| formula | space group | theory | volume [Å³/atom] | expt. |
|---|---|---|---|---|
| NiTl | P6/mmm | DFT (LDA) | 17.1 | - |
| LiMg4Au5Ge5 | P63mc | DFT (r2SCAN) | 19.4 | - |
| Cs2Au2Cl5 | P-1 | rev-vdW-DF2 | 32.5 | - |
| KCuThTeS2 | Cmcm | DFT (r2SCAN) | 29.7 | - |
| monoclinic tantalum ditelluride | C2/m | DFT (r2SCAN) | 27.8 | volume 26.32 Å³/atom (diffraction) |
| Li2ZrS3 | Immm | DFT (r2SCAN) | 17.8 | - |
| HgIBr | I212121 | r2SCAN+rVV10 | 36.6 | - |
| rock-salt germanium monosulfide | - | DFT (r2SCAN) | 19.6 | GeS (Pnma): volume 20.48 Å³/atom (diffraction) |